{"compound": "LiHfSe2", "space_group": "P-3m1", "method": "DFT-r2SCAN", "shear modulus [GPa]": 40, "Young's modulus [GPa]": 97}
{"compound": "Rb2CuF5", "space_group": "P4/mmm", "method": "DFT-r2SCAN", "computed VBM–CBM gap [eV]": 1.2}
{"compound": "tetrafluoroammonium tetrafluoroborate ((NF4)(BF4))", "space_group": "Pbcm", "system": "neutral point defect Vac_B", "method": "r2SCAN+rVV10", "vacancy-induced Δμ_tot [μ_B]": 1}
{"compound": "In2MoO6", "space_group": "P321", "method": "r2SCAN+U+rVV10", "shear modulus [GPa]": 61, "Young's modulus [GPa]": 162}
{"compound": "Cu16InAl15Se24S8", "space_group": "P1", "system": "gap: own, wavelength: 589, thickness: 500", "method": "DFT-r2SCAN", "computed offset of the absorption edge above Eg [eV]": 0.13, "computed Kane energy EP of the lowest direct interband transition [eV]": 1.40, "optical constant n at 589 nm": 2.56, "optical birefringence at 589 nm": 0.039}
{"compound": "Ca2Sn3O8", "space_group": "C2/m", "method": "DFT-HSE06", "electron complexity factor (HSE06)": 1, "HSE06 conduction-band effective mass in the light-mass direction [mₑ]": 0.33, "largest principal electron effective mass (HSE06) [mₑ]": 0.45, "assured electron complexity factor (HSE06)": 1, "assured HSE06 electron DOS effective mass [mₑ]": 0.38, "minimum vertical separation between the two lowest conduction bands near the CBM (HSE06, up to 5 eV) [eV]": 3.42}
{"compound": "CaNi3Al2", "space_group": "P6/mmm", "system": "(30-31) surface, no spin", "method": "r2SCAN+rVV10", "work function φ [eV]": 3.9}
{"compound": "CeMg2Rh", "space_group": "Cmcm", "system": "(131) slab", "method": "DFT-r2SCAN", "surface energy σ [J m⁻²]": 1.0}
{"compound": "LaPdIn2", "space_group": "Cmcm", "method": "DFT-r2SCAN", "magnetic moment per atom [μB/atom]": 0.0}
{"compound": "indium vanadate-III", "method": "DFT-r2SCAN", "electron polaron level below the CBM [eV]": 1.41, "EST (electron) [eV]": 0.50, "energy gain from electron self-localization on a metal or metalloid atom [eV]": 0.50}
{"compound": "BaGa2SiSe6", "space_group": "P1", "system": "(100) surface", "method": "r2SCAN+rVV10", "remark": "may be polar", "surface energy σ [J m⁻²]": 0.6}
{"compound": "ZnInPS", "space_group": "R3m", "method": "DFT-r2SCAN", "bulk elastic modulus [GPa]": 69}
{"compound": "strontium metaniobate (SrNb2O6)", "space_group": "P2_1/c", "method": "DFT-HSE06", "computed lowest direct bandgap [eV]": 4.54, "computed SOC-corrected band gap [eV]": 4.53, "experimental value": "band gap = 4.18 eV (powder, UV-vis diffuse reflectance absorption edge)"}
{"compound": "Li4Sr3Si2N6", "space_group": "C2/m", "method": "an estimate of Ce³⁺'s light (r2SCAN+U ΔSCF and a learned potential's force constants)", "estimated Ce³⁺ Stokes shift [eV]": 0.22, "estimated bandwidth of each component of the Ce³⁺ emission doublet at room temperature [meV]": 196}
{"compound": "Mg2C", "space_group": "Fm-3m", "method": "DFT-r2SCAN", "atomic volume [Å³/atom]": 13}
{"compound": "NbRuB", "space_group": "Pmma", "method": "DFT-r2SCAN", "shear modulus [GPa]": 147, "Young's modulus [GPa]": 376}